Computed values

HSE06 hybrid DFT run on AgMg6GaSe8 (F-43m) finished: theoretical SOC-corrected band gap = 1.13 eV
r2SCAN+rVV10 run on triclinic W3SeF16 (P-1) finished: volume per atom = 14.9 Å³/atom
r2SCAN meta-GGA run on purple plague (AuAl2) (Fm-3m), (110) surface finished: work function = 4.63 eV
r2SCAN meta-GGA run on monoclinic V4Mo2C5 (C2/m) finished: net magnetization = 0.00 μB per atom
r2SCAN meta-GGA run on monoclinic MgGa2GeP4 (Pc) finished: bulk modulus = 78 GPa
r2SCAN meta-GGA run on tetragonal Cs2PdSi5S12 (I4/mcm), (110) surface finished: γ_surf = 0.07 J/m2
r2SCAN meta-GGA run on rhombohedral CaY7Ag2GeSi6As3 (R3m), neutral Y-site vacancy finished: M_tot(with vacancy) − M_tot(pristine) = 0.00 μ_B
r2SCAN+rVV10 run on tetragonal Ti2ReTl (P4/nmm), (001) surface finished: work function = 3.98 eV
r2SCAN meta-GGA run on rhombohedral SrHfSb2 (R-3m) finished: volume per atom = 30.1 Å³/atom
r2SCAN meta-GGA run on tetragonal NiPt2Ag2 (I4/mmm) finished: G = 57 GPa, modulus of elasticity in tension = 155 GPa
r2SCAN+U run on erbium titanate pyrochlore finished: bulk modulus = 210 GPa [experiment: bulk modulus 220 GPa (cubic pyrochlore, powder, high-pressure XRD equation of state)]
r2SCAN meta-GGA run on NaSr4Ir12B12 (F222) finished: volume per atom = 15.4 Å³/atom
PBEsol ΔSCF, scaled to measurement run on orthorhombic BaSrSiO4 (P212121) finished: lowest Ce³⁺ 4f–5d absorption energy = 3.48 eV, emission energy Eem of the 5d → 4f transition of Ce³⁺ = 3.19 eV
HSE06 hybrid DFT run on Ga3Al5O12 (R3c) finished: theoretical E_gap = 6.33 eV
r2SCAN+U, scaled to measurement run on hexagonal LiCdAlF6 (P6322), ion: Mn2+ finished: r²SCAN+U emission energy Eem of Mn²⁺ = 2.44 eV
HSEsol run on monoclinic K2Gd2Y2O3NI5 (C2/m) (remark: the magnetic order is undecided) finished: maximum local moment m_max = 6.84 μ_B, magnetic polarization J = 0.00 T